- EuFeTi2O6 [Fm-3m], at 12 GPa: PET-OMat-S (machine-learned potential) average volume per atom 11.1 Å3/atom
- WNb$_{4}$Si [P4/mcc]: LDA average volume per atom 16.7 Å3/atom
- Ti$_{2}$Zr [P6/mmm], +0.5% biaxial strain in the (0001) plane: r2SCAN average volume per atom 19.5 Å3/atom
- NbFeTlO$_{4}$ [P4$_{3}$22]: PBE+U average volume per atom 15.0 Å3/atom
- Cs2SiP2 [Ibam]: PET-OMat-S (machine-learned potential) average volume per atom 34.5 Å3/atom; vs expt.: volume = 32.66 Å³/atom (diffraction)
- AlAgZn$_{2}$ [F-43m]: SCAN average volume per atom 15.1 Å3/atom
- Zn$_{2}$MgO$_{3}$ [Imm2], -2.4% uniaxial strain along [001]: rigid-ion Morse (force field) average volume per atom 11.8 Å3/atom
- Al$_{2}$RuB$_{6}$ [R-3m]: PBE average volume per atom 8.6 Å3/atom
- cubic CaTiO3 [Pm-3m], started as Cmmm: SevenNet-l3i5 (machine-learned potential) average volume per atom 11.8 Å3/atom; vs expt.: CaTiO3 (Pnma): volume = 11.18 Å³/atom (298 K, diffraction)
- zinc sulfide [P3m1], +1.6% uniaxial strain along [1-100]: r2SCAN average volume per atom 19.7 Å3/atom; vs expt.: unstrained ZnS (16-layer polytype, P63mc): volume = 19.78 Å³/atom (diffraction)
- lithium metathioborate [P3m1]: PBE+D3(BJ) average volume per atom 14.6 Å3/atom
- zinc silicon nitride [P3m1], +0.5% uniaxial strain along [0001]: PBEsol average volume per atom 10.5 Å3/atom
- Hf$_{3}$Si$_{3}$N$_{8}$ [P-6]: PET-OMat-S (machine-learned potential) average volume per atom 13.7 Å3/atom
- Sc$_{2}$Ge$_{2}$O$_{5}$ [P-3m1]: rVV10 average volume per atom 13.3 Å3/atom
- TaSi$_{5}$C$_{6}$ [P3m1]: GFN1-xTB (tight binding) average volume per atom 11.7 Å3/atom
- ordered InP$_{0.875}$As$_{0.125}$ [R3]: PBE+D3 average volume per atom 24.1 Å3/atom